Simulation summary

wurtzite AlN, geometry optimized with r2SCAN
functional: HISS
computed band gap: 6.62 eV
expt.: band gap = 5.9 eV (hexagonal, 293 K)

inverse spinel CoFe2O4 in No. 74
functional: PBEsol
remark: in the model cell's axes, which needn't be the real crystal's
elastic constant C11: 277 GPa
elastic constant C12: 137 GPa
elastic constant C13: 147 GPa
elastic constant C33: 242 GPa
elastic constant C44: 58.1 GPa
elastic constant C66: 51.2 GPa

tungsten boride W5B21 in No. 176
functional: r²SCAN+D4
formation energy: -0.24 eV per atom

EuIn2As2 in P63/mmc
functional: LDA
volume: 25.9 Å³ per atom
expt.: volume = 27.42 Å³/atom (90 K, diffraction)

La4FeSb2Se10 in Pbcm
functional: r²SCAN+rVV10
formation energy: -1.51 eV per atom

Cs2AgSbCl6 double perovskite in Fm-3m
functional: r²SCAN+rVV10
lattice constant a: 10.616 Å
expt.: a = 10.713 Å (powder X-ray diffraction)

NaCl-type ThS
functional: PBE
formation energy: -1.85 eV per atom
expt.: formation enthalpy = -94.5 kcal/mol (single crystal, 298 K)

barium vanadium oxide BaV6O11 in No. 194
functional: optB88-vdW
lattice constant a: 5.823 Å
lattice constant c: 13.244 Å

delta-MoN in No. 186
functional: r²SCAN+rVV10
spin moment of Mo: 0.00 μB

indium aluminum phosphide InAlP2 in No. 122
functional: r²SCAN+rVV10
cohesive energy: 3.91 eV per atom

tin arsenide Sn4As3 in No. 166
functional: LAK
remark: without LO-TO splitting
highest zone-center phonon frequency: 173 cm⁻¹
expt.: Sn4As3 (R3m): highest zone-centre phonon = 178 cm⁻¹ (single crystal, polarized Raman)

type-I clathrate K4Si23
functional: AM05
lattice constant a: 10.258 Å
expt.: a = 10.275 Å (clathrate I)

TiP-type MoC
functional: r2SCAN
volume: 10.5 Å³ per atom

Heusler Ni2HfAl in No. 225
functional: rVV10
net magnetic moment: 0.00 μB per atom

C15 NbCr2 in No. 227
functional: r2SCAN
cohesive energy: 4.30 eV per atom

intermetallic Hf5Sn3 in No. 193
functional: LDA
formation energy: -0.46 eV per atom

FeOCl in No. 59
functional: r²SCAN, Reuss's bound, as under hydrostatic pressure
bulk modulus: 17 GPa
expt.: bulk modulus = 45 GPa (FeOCl type, 6 K, XRD equation of state)

antifluorite Li2O
functional: HSE06+D3
bulk modulus: 101 GPa
expt.: bulk modulus = 89 GPa (room temperature or extrapolated to static limit)

intermetallic GdPdBi in No. 216
functional: vdW-DF-cx
spin moment of Gd: 6.95 μB

hexagonal perovskite Ba3MgSb2O9
functional: r²SCAN0
lattice constant a: 5.825 Å
lattice constant c: 14.351 Å
expt.: a = 5.844, c = 14.409 Å (diffraction)

zinc bromide ZnBr2 in No. 142
functional: PBEsol
lattice constant a: 11.851 Å
lattice constant c: 21.235 Å
expt.: a = 11.389, c = 21.773 Å (diffraction)

perovskite KTaO3
functional: r2SCAN
electronic permittivity: 4.91
expt.: electronic permittivity = 4.3 (single crystal, infrared reflectivity)

AuCu3-type LuPt3
functional: r²SCAN+rVV10
net magnetic moment: 0.00 μB per atom

rutile CoF2
functional: vdW-DF2
isotropic shear modulus: 33.2 GPa
isotropic Young's modulus: 89.8 GPa
isotropic Poisson's ratio: 0.351
elastic constant C11: 117 GPa
elastic constant C12: 92.2 GPa
elastic constant C13: 78.9 GPa
expt.: shear modulus = 39.22 GPa (rutile, 298 K, Hill average from single-crystal elastic constants, resonance), Poisson's ratio = 0.347 (rutile, 298 K, Hill average from single-crystal elastic constants, ultrasonic pulse)

intermetallic HoPt3 in No. 221
functional: r²SCAN+D3
formation energy: -1.14 eV per atom

filled skutterudite LaRu4P12
functional: optB86b-vdW
isotropic shear modulus: 102 GPa
isotropic Young's modulus: 255 GPa
isotropic Poisson's ratio: 0.246
elastic constant C11: 302 GPa
elastic constant C12: 100 GPa
elastic constant C13: 100 GPa

NaBH4 in P42/nmc
functional: optB86b-vdW
computed least direct gap: 6.35 eV

orthorhombic CaH2
functional: PBE0
lattice constant a: 5.896 Å
lattice constant b: 3.566 Å
lattice constant c: 6.757 Å
expt.: a = 5.995, b = 3.598, c = 6.806 Å (293 K, diffraction, on the paper's own axes)

hexagonal P4O10 in R3c
functional: r2SCAN
volume: 17.3 Å³ per atom
expt.: volume = 14.59 Å³/atom (diffraction)

type-I clathrate Ba4Cu3Ge20
functional: HSEsol
lattice constant a: 10.599 Å
expt.: a = 10.676 Å (diffraction)

cubic BaSnO3 in Pm-3m
functional: PBEsol, at 300 K with vibrations, on the crystal relaxed again in that
volume: 14.2 Å³ per atom
expt.: volume = 13.87 Å³/atom (diffraction)

rock-salt BaTe, based on the r²SCAN-rVV10 crystal structure
functional: G₀W₀@HSE06
computed least direct gap: 3.59 eV